PBE+D3(BJ) gives demicheleite-(Cl) (bismuth sulfochloride) a computed band gap Eg of 1.8 eV. Measurements on it find a band gap of 1.89 eV (SbSI type).
GFN1-xTB (tight binding) gives Ga2PAs (space group No. 31) a volume per atom of 23 Å³ per atom.
PBEsol predicts that MnCo2NiAl4 (space group No. 65) (Cmmm ordered phase, 71% dissimilar pairs) has a volume per atom of 12 Å³ per atom.
r2SCAN gives Sn3SiO8 (space group No. 12) (+1% biaxial strain in (001), no Poisson relaxation) an electron band mass of 0.24 mₑ.
PBEsol predicts that a 2D sheet of rhenium ditelluride has an average distance from each atom to its closest neighbor of 2.676 Å, a z_max − z_min of the atomic positions of 3.288 Å, a lattice parameter a of 3.657 Å and an average Re-site bond length (6 nearest neighbors) of 2.676 Å.
LAK predicts that GaAlN2 (space group No. 156) (-1.5% uniaxial deformation along [1-100]) has an E_strained − E_unstrained of 2.850 meV per atom and a uniaxial stress (+ tensile, − compressive) of -5.030 GPa.
PBEsol gives anti-CdI2-type tantalum hemicarbide (+2% biaxial strain parallel to (0001)) a near-Fermi-level density of states (DOS, window half-width ≈ 0.2 eV) of 0.252 states/eV per atom, an average band velocity magnitude at EF of 3.965 10⁵ m/s, an E_strained − E_unstrained of 18.19 meV per atom and an average of the two in-plane principal stresses (tension taken as positive) of 10.69 GPa.
r2SCAN gives L10 PdHg a near-Fermi-level density of states (DOS, window half-width ≈ 0.2 eV) of 0.256 states/eV per atom, an average band velocity magnitude at EF of 10.43 10⁵ m/s, a Hill shear modulus of 32.83 GPa, a modulus of elasticity (Hill average) of 90.85 GPa, an elastic stiffness c11 of 168.7 GPa and an elastic stiffness c12 of 99.77 GPa.
r2SCAN predicts that Ni2SnBi (space group No. 187) (P = 4 GPa) has a dilatation ΔV/V of -3.224 %.
PBEsol predicts that Zn2SSe (space group No. 166) has a volume per atom of 17 Å³ per atom.
PBE predicts that RbO4Cl (space group No. 216) (+2.4% biaxial strain in (001), no Poisson relaxation) (remark: doubtful) has a hole effective mass mh* harmonically averaged over directions of 3.681 mₑ.
PBEsol predicts that hafnium carbide (space group No. 194) has a near-Fermi-level density of states (DOS, window half-width ≈ 0.2 eV) of 0.086 states/eV per atom, a Hill shear modulus of 75.08 GPa, a modulus of elasticity (Hill average) of 200.1 GPa and an energy relative to the rock-salt phase of 323.8 meV per atom. As measured, HfC (Fm-3m) has a shear modulus of 195 GPa (room-temperature experiment of Brown et al. 1966) and a Young's modulus of 421 GPa (298 K).
PBE predicts that WO3 (space group Cmcm) (+2.4% biaxial strain in the (010) plane, other dimensions held) has an electron band mass of 0.38 mₑ. Measurements on unstrained WO3 (P21/c) find an electron mass of 0.9 m_e (298 K, approximate value).
PBE0 gives CuAu-type InGaAs2 a computed band gap Eg of 1.3 eV. In experiments on Ga0.5In0.5As (alloy, F-43m), the band gap is 0.72 eV (polycrystal, 300 K, direct, n = 5e16 to 2.5e18 cm-3, photoconductivity).
PBEsol predicts that Ba2S3 (space group No. 109) (+1.5% uniaxial deformation along [001]) has an electron band mass of 0.63 mₑ.
PBE predicts that LiCa2Ni7 (space group No. 115) has a lattice parameter a of 3.981 Å and a cell parameter along the c axis of 9.515 Å.
CHGNet 0.3.0 (machine-learned potential) gives Hf2TiO6 (space group No. 164) (P = 5 GPa) a volume per atom of 10 Å³ per atom.
WC predicts that a sheet of TiS2 has a WF of 5.7 eV.
PBEsol predicts that ZrAg5Sn2 (space group No. 25) (+2% biaxial strain in (100), no Poisson relaxation) has a near-Fermi-level density of states (DOS, window half-width ≈ 0.2 eV) of 0.456 states/eV per atom, an E_strained − E_unstrained of 10.01 meV per atom and an average of the two in-plane principal stresses (tension taken as positive) of 4.014 GPa.
PBEsol gives AsGe2BiSe5 (space group No. 156) (remark: doubtful: it includes the strain energy of another functional's geometry) a formation energy per atom of -0.2 eV atom⁻¹.
PET-OMat-S (machine-learned potential) predicts that silver carbonate (space group No. 12) (P = 5 GPa) has a volume per atom of 12 Å³ per atom. As measured, Ag2CO3 (P21/m) at ambient pressure has a volume of 12.57 Å³/atom (diffraction).
PW91 predicts that a sheet of GeSe (-0.8% biaxial strain in its plane) has an ionization potential of 4.4 eV.
GFN1-xTB (tight binding) gives willemite-II Si3N4 (space group I-43d) (+2% biaxial strain in the (001) plane) a volume per atom of 11 Å³ per atom. In the lab, unstrained Si3N4 (P63/m) shows a volume of 10.39 Å³/atom (200 K, diffraction).
PBE gives Li2PbNAs (space group No. 123) (+1% biaxial strain in (001), no Poisson relaxation) a near-Fermi-level density of states (DOS, window half-width ≈ 0.2 eV) of 0.599 states/eV per atom, an E_strained − E_unstrained of 1.324 meV per atom and an average of the two in-plane principal stresses (tension taken as positive) of 1.431 GPa.